When NaYCo₄O₈ [No. 216] is calculated with HSEsol, the calculated widest gap near the Fermi level is 3.987 eV and the calculated gap between filled and empty levels is 3.987 eV. When the point defect Ca_Mg in rocksaline MgMoN₂ (sublattice concentration 1/8) is calculated with PBEsol, the calculated widest gap near the Fermi level is 0.650 eV and the calculated gap between filled and empty levels is 0.650 eV. We ran PBEsol on a neutral Ge-on-Sr antisite in SrGeSe3 [C2/m] (30-atom cell) and found that its calculated widest gap near the Fermi level is 0.914 eV and its calculated gap between filled and empty levels is 0.914 eV. When ordered Mg₁.₅Zn₀.₅SnO₃ [No. 6] is calculated with r2SCAN+D3(BJ), the calculated widest gap near the Fermi level is 2.507 eV and the calculated gap between filled and empty levels is 2.507 eV. We ran LC-ωPBE on Na substituting for Nb in wolframite-type ScNbO4 [P2/c] (1 in 4) (remark: doubtful) and found that its calculated widest gap near the Fermi level is 6.279 eV. As measured, undoped ScNbO4 (monoclinic wolframite-type, P2/c) has a band gap of 4.8 eV (powder, UV-vis diffuse reflectance). We ran r2SCAN on the neutral point defect Va_O (3-fold site) in Sr₂Sc₂O₅ [No. 12] (36-atom host supercell) and found that its calculated widest gap near the Fermi level is 2.460 eV and its calculated gap between filled and empty levels is 1.378 eV. We ran DD-r2SCANH on minium (Pb₃O₄) and found that its calculated widest gap near the Fermi level is 2.485 eV and its calculated gap between filled and empty levels is 2.485 eV. In experiments on it, the band gap is 2.1 eV (diffuse reflectance spectroscopy). We ran RS-DDH on Sc₁₃Ag₁₃S₂O₂₄ [No. 2] (pair in the close arrangement) and found that its calculated widest gap near the Fermi level is 3.662 eV and its calculated gap between filled and empty levels is 3.662 eV. We ran DSH on hexagonal WO₃ [No. 191] and found that its calculated widest gap near the Fermi level is 2.136 eV and its calculated gap between filled and empty levels is 2.136 eV. Measurements on WO3 (hexagonal, P6/mmm) find an optical gap of 3.17 eV (nanostructure, hydrothermal nanosheet film grown with 20% ethanol, UV-Vis Tauc plot). When the point defect Cl_O (site 3 of 3) in CsNbP₂O₈ [No. 12] (sublattice concentration 1/24) is calculated with HSE06, the calculated widest gap near the Fermi level is 2.860 eV, the calculated gap between filled and empty levels is 1.673 eV, the net spin moment of the cell is 1 μB and the largest spin moment on one atom is 0.533 μB. We ran PBEsol on the neutral point defect Va_Cd (site 1 of 3) in ordered Cd₀.₇₅Zn₀.₂₅S [No. 160] (32-atom host supercell) (remark: doubtful: the moment doesn't fit the electron count, so bands are partly filled on this k-mesh) and found that its calculated widest gap near the Fermi level is 1.146 eV and its calculated gap between filled and empty levels is 0.000 eV. We ran HSE06 on S substituting for O (next to 2 Fe) in Ba3ZrFe2O9 [P-3m1] (3.7% S) (remark: doubtful: the cell isn't fully relaxed) and found that its calculated widest gap near the Fermi level is 0.827 eV, its calculated gap between filled and empty levels is 0.827 eV, its net spin moment of the cell is 24 μB and its largest spin moment on one atom is 3.820 μB. We ran RS-DDH on tetragonal PtS and found that its calculated widest gap near the Fermi level is 1.058 eV and its calculated gap between filled and empty levels is 1.058 eV. In the lab, PtS (P42/mmc) shows a band gap of 0.64 eV (tetragonal, B17, polycrystal, thermal gap, p-type). When the point defect Mo_Ti in geikielite (MgTiO₃) [No. 148] (sublattice concentration 1/8) is calculated with LC-ωPBE (remark: doubtful: the run may have ended in a false, metastable or unconverged electronic or spin state), the calculated widest gap near the Fermi level is 2.513 eV and the calculated gap between filled and empty levels is 0.000 eV. As measured, undoped MgTiO3 (geikielite, R-3) has a band gap of 3.7 eV. We ran r2SCAN on a neutral Li interstitial in RbNaPtAs2 [C2/c] (30-atom cell) and found that its calculated widest gap near the Fermi level is 0.309 eV and its calculated gap between filled and empty levels is 0.000 eV. When the neutral point defect Cuᵢ in GaAl₆P₇ [No. 146] (28-atom host supercell) is calculated with HSE06, the calculated widest gap near the Fermi level is 2.109 eV and the calculated gap between filled and empty levels is 0.000 eV. We ran CAM-B3LYP on the neutral point defect Va_As (next to 3 Cu) in Sr₂AgCuAs₂ [No. 187] (24-atom host supercell) (remark: doubtful) and found that its calculated widest gap near the Fermi level is 0.265 eV, its calculated gap between filled and empty levels is 0.000 eV, its net spin moment of the cell is 0.500 μB and its largest spin moment on one atom is 0.035 μB. When Nb substituting for In in wolframite InTaO4 [P2/c] (1 in 4) is calculated with r2SCAN0, the calculated widest gap near the Fermi level is 3.572 eV, the calculated gap between filled and empty levels is 2.579 eV, the net spin moment of the cell is 2 μB and the largest spin moment on one atom is 1.520 μB. When In4Al12SnSb15 [Imm2] is calculated with HSE06, the calculated widest gap near the Fermi level is 1.253 eV and the calculated gap between filled and empty levels is 0.000 eV. When Tl₅Te₂Br [No. 140] is calculated with HSE06, the calculated widest gap near the Fermi level is 0.522 eV and the calculated gap between filled and empty levels is 0.522 eV. When Mg2CdZn2Te5 [I-4m2] is calculated with DD-r2SCANH, the calculated widest gap near the Fermi level is 2.636 eV and the calculated gap between filled and empty levels is 2.636 eV. We ran SG4 on stannite-type Cu₂ZnGeS₄ and found that its calculated widest gap near the Fermi level is 0.496 eV and its calculated gap between filled and empty levels is 0.496 eV. As measured, it has a band gap of 2.25 eV (stannite, 300 K, direct). We ran HSE06 on ordered Cu₂ZnSnTe₀.₅S₂.₅Se [No. 1] (dopant pair: middle) and found that its calculated widest gap near the Fermi level is 1.045 eV, its calculated gap between filled and empty levels is 1.045 eV and its interaction energy of the pair (negative for attraction) is 0.011 eV. When the point defect Ba_Y in YAgSe₂ [No. 113] (dopant: Ba, 25%) is calculated with PBEsol, the calculated widest gap near the Fermi level is 1.028 eV and the calculated gap between filled and empty levels is 0.000 eV.